compound & space group & case & lab value & theory & remark & result \\
\hline
kagome-staircase V2Mn3O8 & - & - & - & r2SCAN+U & - & ΔH_f -2.3 eV atom⁻¹ \\
Ba2ZnSb2 & Ibam & temperature: 600, bands: hse06, doping: 19 & - & Boltzmann transport with scattering in proportion to the density of states (r2SCAN's bands fitted to HSE06's, with spin-orbit coupling) & - & Seebeck coefficient at 600 K and an electron concentration of 10¹⁹ cm⁻³ (scattering rate proportional to the DOS) -350 uV/K; thermoelectric power for 10¹⁹ holes/cm³ at 600 K in the DOS scattering model 285 uV/K \\
ordered Mg0.5Zn0.5SiP2 & I-4 & - & - & DD-r2SCANH with spin-orbit coupling & - & difference between the lowest direct and fundamental band gaps (E_dir − E_g) in DD-r2SCANH 0.00 eV \\
MgTa2O6 & Pbcn & - & MgTa2O6 (P42/mnm): optical gap 4.28 eV (at an unstated temperature, from the absorption edge in transmission, on a single crystal) & G0W0 with spin-orbit coupling & - & calculated E_gap 6.5 eV \\
Cu2Mg(PO4)2 & P-1 & temperature: 300, mass of: Mg, mass: 63.5 & - & Boltzmann equation in the hybrid HSE06, with Mg's mass set to 63.5 & without scattering by spins & κ_ph,b (300 K, HSE06 BTE, modified mass for one atomic species) 2.39 W m⁻¹ K⁻¹; HSE06 phonon thermal conductivity in the c direction at 300 K from the Boltzmann transport equation with the mass of one atomic species changed 2.42 W m⁻¹ K⁻¹ \\
CoMoB (102) & Pnma & NM calculation & - & r²SCAN & - & WF 4.3 eV \\
Cu7Ge3 & C2/m & - & - & r²SCAN & - & magnetization M 0.0 Bohr magnetons per atom \\
MgCdGe2P4 & I-4 & - & - & r2SCAN+rVV10 & - & shear modulus μ 37 GPa; E-modulus 94 GPa \\
ordered Sr0.75Ca0.25Si2 & R32 & - & - & r²SCAN & - & magnetization M 0.0 Bohr magnetons per atom \\
Ga2TeS2 & Cc & - & - & BSE on r2SCAN & - & linear dichroism at the S 1s absorption edge 0.26 Mb; redshift of the first sulfur K-edge peak from the conduction band onset by the Bethe-Salpeter equation 0.1 eV \\
BaPd3Sn2 & P6mm & - & - & r²SCAN & - & ρ_calc 8.51 g/cm^3; ΔE vs. competing phases 42 meV atom⁻¹; cohesion energy 4.13 eV atom⁻¹; DOS at E_F 0.401 per eV per atom \\
InSb & - & - & band gap 0.18 eV (zincblende, 298 K) & HSE06 & without spin-orbit coupling & calculated E_gap 0.3 eV \\
Ni4ErAs2 & P4_2/mnm & - & - & r²SCAN & 4f moments left out & magnetization M 0.0 Bohr magnetons per atom \\
ordered HgSe0.25S0.75 (210) & P-43m & - & - & r²SCAN & - & specific surface energy 0.3 J m⁻² \\
NiMgP & Pnma & - & - & r²SCAN & - & bulk modulus B 128 GPa \\
Sr2SiS4 & P2_1 & - & - & r2SCANh & - & ε_∞ 4.21; lowest zone-center optical phonon frequency 54 1/cm; frequency of the highest optical mode at the Γ point (LO–TO splitting included) 579 1/cm \\